First-principles data

C6H4S4 (P2_1/c)
functional: r2SCAN+rVV10
volume: 13.5 Å³/atom
experiment: volume 13.96 Å³/atom (150 K, diffraction)

NiAuZn intermetallic (P2_1/m)
functional: r²SCAN
calculated band gap with spin-orbit coupling: 0.00 eV

strontium nickel protactinium sulfide (SrNiPaS3) (Cmcm)
functional: r²SCAN
volume: 21.3 Å³/atom

CsCdPdF6 (Imma)
functional: r²SCAN
electron density of states mass: 4.1 m_e
effective density of conduction states at 300 K: 2.1e+20 per cm³
distance to the next conduction band of its spin: 0.25 eV
hole mass: 0.60 m_e
hole density of states mass: 2.2 m_e
effective density of valence states at 300 K: 7.9e+19 per cm³

TcBr3Cl (Cc)
functional: r2SCAN+rVV10
distance to the next valence band of its spin: 0.02 eV

rubidium copper telluride (Rb2CuTe2) (C2/m)
functional: r2SCAN+rVV10
interband ε2 (3 eV): 0.31
interband ε2 (5 eV): 4.9

Ru6Ga5Sb (Immm)
functional: r²SCAN
interband ε2 (0.5 eV): 29
interband ε2 (0.75 eV): 8.7
interband ε2 (1 eV): 4.6
interband ε2 (1.25 eV): 2.9
interband ε2 (1.5 eV): 3.1
interband ε2 (2 eV): 8.5

TiIr3Ga2 intermetallic (P4/mmm)
functional: r²SCAN
unscreened plasma energy of free electrons: 5.47 eV
least unscreened plasma energy over polarisations: 5.24 eV
lowest plasmon: 20.42 eV
sunlight absorbed by an opaque piece: 45 %
daylight through a 10 nm film: 24 %
width of hyperbolic range: 0.00 eV

CrW2TeO12 (P1)
functional: r²SCAN
elastic constant (C45): 0.7 GPa
elastic constant (C46): -2.2 GPa
elastic constant (C56): 10.6 GPa

silver copper palladium fluoride (AgCuPd2F8) (C2/m)
functional: r2SCAN+U
states at the Fermi level: 0.48 per eV per atom

K11In6Bi9 intermetallic (P-1)
functional: r2SCAN+rVV10
band centre from the valence band top (filled shells, Bi 6s): -10.33 eV
electrons per atom (filled shells, Bi 6p): 3.9
band centre from the valence band top (filled shells, Bi 6p): -1.52 eV

K2AmCl6 (P21/c)
functional: r2SCAN+rVV10 shifted to the HSE06 gap
calculated onset above band gap: 0.15 eV
onset of direct absorption at 10 per μm: 2.78 eV
direct absorption at 589 nm: 8.3 per μm
efficiency of an ideal solar cell 0.5 μm thick by direct absorption: 20.0 %

rubidium copper chromium sulfide (RbCu2CrS4) (Ama2)
functional: r²SCAN
magnetisation: 0.064 T
spin polarisation at Fermi level: 100 %

calcium nickel palladium antimonide (Ca2Ni3PdSb4) (P-4m2)
functional: r²SCAN
states at the Fermi level per eV per atom of its element (Ca 3d): 0.28
states at the Fermi level per eV per atom of its element (Ni 3d): 0.63
states at the Fermi level per eV per atom of its element (Pd 4d): 0.33
states at the Fermi level per eV per atom of its element (Sb 5s): 0.065
states at the Fermi level per eV per atom of its element (Sb 5p): 0.41

barium copper silver antimonide (Ba2Cu3AgSb4) (P-4m2)
functional: r2SCAN+rVV10
wavelength (dip in reflectance): 670 nm
reflectance (dip in reflectance): 33 %

Rh2Pt3 intermetallic (I4/mmm)
functional: r²SCAN
volume: 14.7 Å³/atom

Y5Bi (Cmmm)
functional: r²SCAN
log moment slope with log volume: 0.75
hydrostatic bulk modulus: 44.5 GPa

Rh3IrZn4 intermetallic (P4/mmm)
functional: r²SCAN
remark: metallic, and in good metals electrons carry most of the heat
bulk over shear modulus: 2.34
longitudinal sound speed: 5.20 km/s
transverse sound speed: 2.71 km/s
mean sound speed: 3.04 km/s
Debye temperature: 381 K
minimum lattice thermal conductivity: 1.1 W/(m K)

magnesium cadmium selenide (MgCdSe2) (P3m1)
functional: HSE06
calculated least direct gap: 2.00 eV
calculated band gap with spin-orbit coupling: 1.86 eV
calculated least direct gap with spin-orbit coupling: 1.86 eV

Sr2Pd3AlGe4 (P-4m2)
functional: r²SCAN
interband ε2 (0.5 eV): 77
interband ε2 (0.75 eV): 44
interband ε2 (1 eV): 28
interband ε2 (1.25 eV): 20
interband ε2 (1.5 eV): 15
interband ε2 (2 eV): 10

niobium gold gallium carbide (Nb4AuGaC2) (P-6m2)
functional: r²SCAN
mean Bader basin volume (Nb): 13.3 Å³
mean Bader basin volume (Au): 22.6 Å³
mean Bader basin volume (Ga): 19.6 Å³
mean Bader basin volume (C): 11.2 Å³

CsTlTcF6 (P42nm)
functional: r²SCAN
electrons per atom (filled shells, Tc 4d): 4.5
band centre from the valence band top (filled shells, Tc 4d): -3.16 eV
electrons per atom (filled shells, F 2p): 5.6
band centre from the valence band top (filled shells, F 2p): -3.98 eV

bismuth tantalum oxide (Bi7Ta3O18) (C2/m)
functional: r²SCAN
electron effective mass: 2.40 m_e

tantalum niobium boride (TaNb2B6) (P6/mmm)
functional: r²SCAN
states at the Fermi level per eV per atom of its element (Ta 5d): 0.59
states at the Fermi level per eV per atom of its element (Nb 4d): 0.83
states at the Fermi level per eV per atom of its element (B 2p): 0.13

Gd(SO4)Cl (P2_1/c)
functional: r²SCAN
energy above hull: 0.0 meV/atom
cohesive energy: 5.16 eV/atom
density: 4.68 g/cm³

calcium hafnium zirconium nitride (Ca2HfZrN4) (P2/m)
functional: r²SCAN
gap slope with pressure: -9.0 meV/GPa
calculated gap slope with log volume: 1.60 eV
calculated least direct gap slope with log volume: 1.65 eV
hydrostatic bulk modulus: 178 GPa

Mg14GaAl intermetallic (P-6m2)
functional: r²SCAN
states at the Fermi level per eV per atom of its element (Ga 4s): 0.067
states at the Fermi level per eV per atom of its element (Ga 4p): 0.49
states at the Fermi level per eV per atom of its element (Al 3p): 0.48

Ag3Mn3TiS8 (R-3m)
functional: r²SCAN
states at the Fermi level per eV per atom of its element (Ag 4d): 0.075
states at the Fermi level per eV per atom of its element (Mn 3d): 0.24
states at the Fermi level per eV per atom of its element (Ti 3d): 0.61
states at the Fermi level per eV per atom of its element (S 3p): 0.20

ScAl2 intermetallic (P6_3/mmc)
functional: r²SCAN
colour CIELAB (L*): 81
colour CIELAB (a*): 0.00
colour CIELAB (b*): 3
colour CIELAB (C*): 3

Ta2V4C3As3 (C2/c)
functional: r²SCAN
mean Bader basin volume (Ta): 12.0 Å³
mean Bader basin volume (V): 8.9 Å³
mean Bader basin volume (C): 11.6 Å³
mean Bader basin volume (As): 19.2 Å³

Li2BeB2O5 (C2/c)
functional: r2SCAN shifted to the HSE06 gap
refractive index at long wavelengths: 1.58
electronic permittivity: 2.51
refractive index at 589 nm: 1.60
birefringence at long wavelengths: 0.090
birefringence at 589 nm: 0.092
Abbe number: 79

thallium lanthanum plutonium telluride (Tl3LaPu2Te6) (C2/m)
functional: r2SCAN+rVV10
mean Bader basin volume (Tl): 32.6 Å³
mean Bader basin volume (La): 23.7 Å³
mean Bader basin volume (Pu): 23.6 Å³
mean Bader basin volume (Te): 44.1 Å³